Calculated properties

InSb2Te (P-1) was studied in PBEsol, where its minimum optical phonon frequency ω_min at the Γ point (imaginary modes negative) equals 35.84 1/cm.
Within HSE06, HfZn (P4/nmm) is found to have a minimum optical phonon frequency ω_min at the Γ point (imaginary modes negative) of 106.0 1/cm.
BaMoSbO6 (P312) was studied in r²SCAN, where its minimum optical phonon frequency ω_min at the Γ point (imaginary modes negative) equals 84.47 1/cm.
Hf2Zr2C (P-3m1) was studied in HSEsol, where its minimum optical phonon frequency ω_min at the Γ point (imaginary modes negative) equals 58.10 1/cm.
Zr2CO (Pmma) was studied in SevenNet-0 (machine-learned potential), where its minimum optical phonon frequency ω_min at the Γ point (imaginary modes negative) equals 118.7 1/cm.
Within HSE06, Sm2ZnGa (P4/mmm) is found to have a minimum optical phonon frequency ω_min at the Γ point (imaginary modes negative) of 80.58 1/cm.
Within PET-OMat-S (machine-learned potential), Cs2MgSnTe4 (I-42m) is found to have a minimum optical phonon frequency ω_min at the Γ point (imaginary modes negative) of 35.94 1/cm.
rhombohedral LaAlO3 (R-3c) was studied in PBEsol, where its minimum optical phonon frequency ω_min at the Γ point (imaginary modes negative) equals 28.17 1/cm, its average lattice thermal conductivity at room temperature equals 8.287 W m⁻¹ K⁻¹, its 300 K lattice thermal conductivity (LTC) transverse to the c axis equals 7.595 W m⁻¹ K⁻¹, its c-axis phonon thermal conductivity κph at room temperature equals 9.672 W m⁻¹ K⁻¹ and its mean phonon thermal conductivity κph at room temperature, excluding phonon-isotope scattering equals 8.295 W m⁻¹ K⁻¹. When LaAlO3 (R-3c) is measured, the thermal conductivity is 0.32 W/(cm K) (single crystal, substrate at superconducting YBCO bolometer operating temperature).
HgZn3Se3Te (R3m) was studied in r²SCAN, where its minimum optical phonon frequency ω_min at the Γ point (imaginary modes negative) equals 23.63 1/cm.
Au2ZnSiS4 (I-42m) was studied in PBEsol, where its minimum optical phonon frequency ω_min at the Γ point (imaginary modes negative) equals -42.02 1/cm.
Within r²SCAN, Y2Fe4Si3Ge (Amm2) (+1.2% biaxial strain in the (001) plane) is found to have a minimum optical phonon frequency ω_min at the Γ point (imaginary modes negative) of 119.6 1/cm.
Within PET-OMat-S (machine-learned potential), V3Mo2 (R-3m) is found to have a minimum optical phonon frequency ω_min at the Γ point (imaginary modes negative) of 195.3 1/cm.
As2TlO4F (C2/m) was studied in PBEsol, where its minimum optical phonon frequency ω_min at the Γ point (imaginary modes negative) equals -57.64 1/cm, its average electronic part of the relative permittivity equals 6.585 and its mean long-wavelength refractive index equals 2.566.
Within r²SCAN, LaPdGa2Si (Imm2) is found to have a minimum optical phonon frequency ω_min at the Γ point (imaginary modes negative) of 39.51 1/cm.
Ba2SrAs2 (P-3m1) ((0001) biaxial strain, ε = -1.5%) was studied in r²SCAN, where its minimum optical phonon frequency ω_min at the Γ point (imaginary modes negative) equals 68.74 1/cm.
SO3 (P21/c) (applied [001]–[010] shear of +4.5%) was studied in r2SCAN+D3(BJ), where its minimum optical phonon frequency ω_min at the Γ point (imaginary modes negative) equals 45.77 1/cm.
Ge5C3 (R3m) was studied in GFN1-xTB (tight binding), where its minimum optical phonon frequency ω_min at the Γ point (imaginary modes negative) equals 45.36 1/cm.
Nb4Co (I4/m) was studied in PET-OMat-S (machine-learned potential), where its minimum optical phonon frequency ω_min at the Γ point (imaginary modes negative) equals 123.7 1/cm.
Within MACE-MPA-0 (machine-learned potential), HfSn3Zr4C2 (Fmmm) is found to have a minimum optical phonon frequency ω_min at the Γ point (imaginary modes negative) of -153.1 1/cm.
Within PET-OMAD-S (machine-learned potential), Ge5SSe3Te (R3m) ((0001) biaxial strain, ε = +0.5%) is found to have a minimum optical phonon frequency ω_min at the Γ point (imaginary modes negative) of 42.24 1/cm.
Within r2SCAN+D3(BJ), N (P63/mmc) (pressure: 0.5 GPa) is found to have a minimum optical phonon frequency ω_min at the Γ point (imaginary modes negative) of -53.88 1/cm.
B2 NiAl (applied [110]–[001] shear of +1.5%) was studied in CHGNet 0.3.0 (machine-learned potential), where its minimum optical phonon frequency ω_min at the Γ point (imaginary modes negative) equals 129.2 1/cm.
YNi (Cmcm) was studied in HSE06 (remark: doubtful: it relaxed to a cell whose proportions differ from the given one's by over 8%), where its minimum optical phonon frequency ω_min at the Γ point (imaginary modes negative) equals 127.9 1/cm.
HfPdGeSi (Pmn21) was studied in r²SCAN, where its minimum optical phonon frequency ω_min at the Γ point (imaginary modes negative) equals 73.17 1/cm.
GaGe2SbSe5 (P3m1) was studied in rVV10, where its minimum optical phonon frequency ω_min at the Γ point (imaginary modes negative) equals 12.83 1/cm.
Cs2YLuS4 (P-3m1) was studied in PBEsol, where its minimum optical phonon frequency ω_min at the Γ point (imaginary modes negative) equals 40.29 1/cm, its average electronic part of the relative permittivity equals 5.342, its mean long-wavelength refractive index equals 2.311 and its linear birefringence (e-ray index minus o-ray index) equals -0.138.
Within HSE06, Nb5Cu (P4/mmm) is found to have a minimum optical phonon frequency ω_min at the Γ point (imaginary modes negative) of 75.41 1/cm.
Within PBEsol, chalcopyrite ZnSiAs2 (I-42d) (pressure: 1.5 GPa) is found to have a minimum optical phonon frequency ω_min at the Γ point (imaginary modes negative) of 67.95 1/cm, an average lattice thermal conductivity at room temperature of 20.51 W m⁻¹ K⁻¹, a 300 K lattice thermal conductivity (LTC) transverse to the c axis of 20.86 W m⁻¹ K⁻¹, a c-axis phonon thermal conductivity κph at room temperature of 19.80 W m⁻¹ K⁻¹ and a mean phonon thermal conductivity κph at room temperature, excluding phonon-isotope scattering of 21.18 W m⁻¹ K⁻¹. As measured, ZnSiAs2 (I-42d) at ambient pressure has a thermal conductivity of 0.14 W/(cm K) (300 K), a thermal conductivity of 14 W/(m K) (298 K) and a thermal conductivity of 14 W/(m K) (300 K).
Within BEEF-vdW, BaCaOSe (P63mc) is found to have a minimum optical phonon frequency ω_min at the Γ point (imaginary modes negative) of 46.46 1/cm.
Within PET-OMat-S+D3(BJ) (machine-learned potential), MgGa2Se4 (R-3m) is found to have a minimum optical phonon frequency ω_min at the Γ point (imaginary modes negative) of 30.07 1/cm.
Within optB88-vdW, D022 NbAl3 (I4/mmm) ((110) biaxial strain, ε = -2.4%) is found to have a minimum optical phonon frequency ω_min at the Γ point (imaginary modes negative) of 169.1 1/cm.
In4PSb3 (R3m) (in the Ga4PSb3 lattice) was studied in r²SCAN, where its minimum optical phonon frequency ω_min at the Γ point (imaginary modes negative) equals -25.34 1/cm.